A-La2O3 by PET-MAD-S 1.6 (machine-learned potential) → directionally averaged lattice thermal conductivity κ_L at 300 K 3.299 W m⁻¹ K⁻¹, lattice contribution to the thermal conductivity normal to the c axis at 300 K 3.526 W m⁻¹ K⁻¹, c-axis phonon thermal conductivity κ_ph at T = 300 K 2.847 W m⁻¹ K⁻¹, orientation-averaged phonon thermal conductivity at 300 K for isotopically pure material 3.300 W m⁻¹ K⁻¹
rock-salt MgS in Fm-3m by DFT-PBEsol → directionally averaged lattice thermal conductivity κ_L at 300 K 18.09 W m⁻¹ K⁻¹, orientation-averaged phonon thermal conductivity at 300 K for isotopically pure material 19.02 W m⁻¹ K⁻¹
antifluorite Na2S in Fm-3m, at 8 GPa by PET-MAD-S 1.6 (machine-learned potential) → directionally averaged lattice thermal conductivity κ_L at 300 K 21.68 W m⁻¹ K⁻¹, orientation-averaged phonon thermal conductivity at 300 K for isotopically pure material 21.80 W m⁻¹ K⁻¹
NiSi3P4 in I-42m, -1.5% biaxial strain in the (001) plane by PET-OMat-S+D3(BJ) (machine-learned potential) → directionally averaged lattice thermal conductivity κ_L at 300 K 34.70 W m⁻¹ K⁻¹, lattice contribution to the thermal conductivity normal to the c axis at 300 K 35.08 W m⁻¹ K⁻¹, c-axis phonon thermal conductivity κ_ph at T = 300 K 33.93 W m⁻¹ K⁻¹, orientation-averaged phonon thermal conductivity at 300 K for isotopically pure material 35.67 W m⁻¹ K⁻¹; vs expt.: unstrained NiSi3P4 (I-42m): thermal conductivity 10 W/(m K) (polycrystal, 300 K, PPMS thermal transport option)
B2NP in Pmc2_1 by PET-OMat-S (machine-learned potential) (remark: doubtful) → directionally averaged lattice thermal conductivity κ_L at 300 K 103.3 W m⁻¹ K⁻¹, orientation-averaged phonon thermal conductivity at 300 K for isotopically pure material 110.4 W m⁻¹ K⁻¹
ordered Sc0.25In0.75N in P3m1 by PET-OMAD-S (machine-learned potential) → directionally averaged lattice thermal conductivity κ_L at 300 K 54.36 W m⁻¹ K⁻¹, lattice contribution to the thermal conductivity normal to the c axis at 300 K 65.01 W m⁻¹ K⁻¹, c-axis phonon thermal conductivity κ_ph at T = 300 K 33.06 W m⁻¹ K⁻¹, orientation-averaged phonon thermal conductivity at 300 K for isotopically pure material 54.66 W m⁻¹ K⁻¹
HgBaO2 in R-3m by PET-OMat-S (machine-learned potential) → directionally averaged lattice thermal conductivity κ_L at 300 K 5.322 W m⁻¹ K⁻¹, lattice contribution to the thermal conductivity normal to the c axis at 300 K 4.379 W m⁻¹ K⁻¹, c-axis phonon thermal conductivity κ_ph at T = 300 K 7.207 W m⁻¹ K⁻¹, orientation-averaged phonon thermal conductivity at 300 K for isotopically pure material 5.345 W m⁻¹ K⁻¹
ordered Li2Se0.5S0.5 in P4/mmm by PET-OMat-S (machine-learned potential) → directionally averaged lattice thermal conductivity κ_L at 300 K 6.665 W m⁻¹ K⁻¹, lattice contribution to the thermal conductivity normal to the c axis at 300 K 7.135 W m⁻¹ K⁻¹, c-axis phonon thermal conductivity κ_ph at T = 300 K 5.725 W m⁻¹ K⁻¹, orientation-averaged phonon thermal conductivity at 300 K for isotopically pure material 6.965 W m⁻¹ K⁻¹